DFT results

optB86b-vdW gives Rb6O in Cmmm a net magnetization of 0.00 μB/atom.
vdW-DF-cx predicts that Ir3Te8 in P2/m has a formation energy per atom of -0.17 eV per atom.
HSE06 predicts that AlIr5V6O24 in Imm2 has a calculated band gap of 2.03 eV.
r2SCAN+rVV10 predicts that Li2Ir in P6/mmm has a density of 8.74 g/cm3, a crystal binding energy relative to isolated atoms of 3.78 eV per atom and a total DOS at the Fermi energy of 0.19 per eV per atom.
r2SCAN gives CdZnGeSe4 in I-4 a net magnetization of 0.00 μB/atom.
AMSET without the carriers' screening of phonons (r2SCAN's bands fitted to HSE06's, with spin-orbit coupling) predicts that Sc2TeSe2 in Immm has an electron mobility at 300 K (AMSET) of 73 cm²/Vs, a peak n-type thermoelectric power factor S²σ at 300 K from AMSET of 11.6 μW/(cm K²), an AMSET thermopower at n = 10¹⁹ cm⁻³ and T = 300 K of -292 μV/K, a maximum figure of merit zT under electron doping at 300 K using an assumed lattice thermal conductivity of 0.28, an electron mobility μe at 300 K along the second-highest-mobility axis (AMSET) of 68 cm²/Vs and an inverse electron lifetime due to polar phonons in the impurity-free crystal at 300 K of 51.8 per ps.
HSE06 gives Li2O2 (lithium peroxide) in Pnnm a calculated lowest direct bandgap of 5.78 eV. Experiment gives Li2O2 (P63/mmc) an optical gap of 3.0 eV (powder, 295 K, UV/Vis diffuse reflectance).
PBEsol+DMFT at 600 K with no U on the anions, paramagnetic, at long wavelengths gives α-ferric oxide (double counting: following, bands: pbesol, kelvin: 600, wavelength: 633) a static electronic refractive index (DFT+DMFT) of 1.95. Experiment gives Fe2O3 (hematite, R-3c) a refractive index of 3.042 (at 589 nm).
r2SCAN's bands fitted to HSE06's (with spin-orbit coupling) gives As2S3 (arsenic trisulfide) in P63 (temperature: 600, bands: hse06, doping: 21) a HSE06+SOC band gap of the bands used (negative for band overlap) of 1.91 eV.
r2SCAN, quasi-harmonic to first order gives NiCd in Fd-3m a r²SCAN orientation-averaged coefficient of linear thermal expansion at 300 K of 15.7 ppm/°C, a r²SCAN mean coefficient of linear thermal expansion (CLTE) between 300 and 1000 K of 16.0 ppm/°C, an average Grüneisen parameter at 300 K (r2SCAN) of 1.85 and an isochoric temperature derivative of pressure at 300 K from r2SCAN of 4.90 MPa/K.
r2SCAN predicts that the (110) surface plane of GaN (gallium nitride) in Pm-3n has an IP of 5.75 eV. Experiment gives GaN (P63mc) an ionisation energy of 7.5 eV (p-type; sum of electron affinity and band gap).
r2SCAN+U predicts that PbBiNiNbO6 in R3 has a bulk modulus of 122 GPa.
r2SCANh predicts that ZnTa2O6 (zinc tantalate) in P42212 has an ε(0) of 67.3. When ZnTa2O6 (Pbcn) is measured, the static permittivity is 38 (ceramic, 298 K).
r2SCAN+rVV10 gives SiTeSe in C2/m a net magnetization of 0.00 μB/atom.
r2SCAN gives Sc3AsSe in P21/m a net magnetization of 0.00 μB/atom.
r2SCAN+DMFT at 600 K with a fixed double counting predicts that Ti4V5MnFe14Si8 in F-43m (double counting: fixed, bands: r2scan, kelvin: 600) has a relative change in resistivity for a tenfold reduction in the assumed scattering rate of 59 %.
r2SCAN predicts that TiVFe4Si2 in P4/mmm has a density of 7.03 g/cm3, a signed distance to the hull of all other phases (positive above) of 20 meV atom⁻¹, a crystal binding energy relative to isolated atoms of 5.09 eV per atom and a total DOS at the Fermi energy of 0.38 per eV per atom.
HSE06 gives InF3 in Cmcm a calculated band gap of 6.47 eV. In experiments on InF3 (R-3c), the band gap is 8.2 eV.
PBEsol gives a manganese aluminum boride MAB phase(041) slab in Cmmm a work function of 4.92 eV.
PBEsol gives a Sn3AsTe2(0001) slab in P-3m1 a work function of 4.29 eV.
Boltzmann equation in PET-MAD, on a structure that the potential relaxed and DFT didn't predicts that SiC in F-43m (temperature: 300, grain: 20) has a coherence (tunnelling) conductivity normalised to total κL at 300 K (BTE, MLIP force constants) of 1.34 %, a 4-phonon scattering normalised by total scattering for heat-transporting modes at 300 K (phonon Boltzmann equation, MLFF) of 2.0 %, a κ-weighted median phonon MFP (MLIP, BTE, 300 K) of 663.7 nm, a BTE-calculated a-axis lattice thermal conductivity κL at T = 300 K using a machine learning potential (MLP) of 483.95 W m⁻¹ K⁻¹, a MLIP-BTE κl ∥ b at 300 K of 483.95 W m⁻¹ K⁻¹ and a lattice thermal conductivity along the c axis at 300 K (BTE, MLIP) of 483.95 W m⁻¹ K⁻¹. When it is measured, the thermal conductivity is 4.9 W/(cm K) (β) and the thermal conductivity is 5 W/(cm K) (3C, 298 K).
r2SCAN gives Ag3In2AlO6 in C2/m a volume per atom of 13.4 Å³ per atom.
r2SCAN gives Cs2K4Pd3C6 in C2/m a density of 3.51 g/cm3, a signed distance to the hull of all other phases (positive above) of 6 meV atom⁻¹ and a crystal binding energy relative to isolated atoms of 4.24 eV per atom.
r2SCAN predicts that a NaTa3N5(110) slab in Cmcm has a work function of 2.13 eV.
r2SCAN predicts that a Be2Ga3BO8(10-11) slab in R3 has a surface energy per unit area of 1.52 J/m².
r2SCAN gives Sc2ZnN in P4/nmm a formation energy per atom of -1.14 eV per atom.
Boltzmann equation in PET-MAD, on a structure that the potential relaxed and DFT didn't, with Hg's mass set to 24.3 gives Mg11HgAs8 in C2 (temperature: 300, mass of: Hg, mass: 24.3) a relative coherence contribution to the lattice thermal conductivity at 300 K (BTE, machine-learned potential, mass of one element modified) of 15.60 %, a 4ph share of the total scattering rate of heat-carrying phonons at 300 K (phonon BTE with an ML potential, mass substitution on one element) of 9.0 %, a mean free path Λ50 at which the normalized cumulative κ_lat reaches 0.5 (BTE with an ML potential, one element's mass modified, T = 300 K) of 78.1 nm, an a-axis phonon thermal conductivity κph at T = 300 K (Boltzmann transport, machine-learned force field, one element's mass artificially changed) of 2.60 W m⁻¹ K⁻¹, a κph,b (300 K, BTE with an ML potential, modified mass for one atomic species) of 2.34 W m⁻¹ K⁻¹ and a c-axis lattice thermal conductivity κl at T = 300 K from Boltzmann transport with a machine-learning force field (MLFF) and a modified mass for one atomic species of 2.55 W m⁻¹ K⁻¹.
r2SCAN gives the (130) surface of Y3Ta3OsIr4PtSb6 in Pmm2 a surface energy per unit area of 1.70 J/m².
r2SCAN predicts that a ZnZr2WO8(210) slab in P-1 has a surface energy per unit area of 0.89 J/m².
r2SCAN predicts that PtTe5 in P21/m has a formation energy per atom of -0.13 eV per atom.
r2SCAN gives a Sr2ZrGeO6(211) slab in Fm-3m a surface energy per unit area of 1.47 J/m².
r2SCANh gives Be2Ti3O8 in C2/m a volume per atom of 9.3 Å³ per atom.